Simulation summary

wurtzite boron arsenide (space group P6_3mc) was studied in GFN1-xTB (tight binding), where its calculated direct gap Eg,dir equals 2.582 eV. Experiment gives BAs (zinc blende, F-43m) a smallest direct gap of 4.12 eV (300 K, spectroscopic ellipsometry).

As2K2S6Sn (space group P-3) was studied in HSE03, where its calculated direct gap Eg,dir equals 2.304 eV.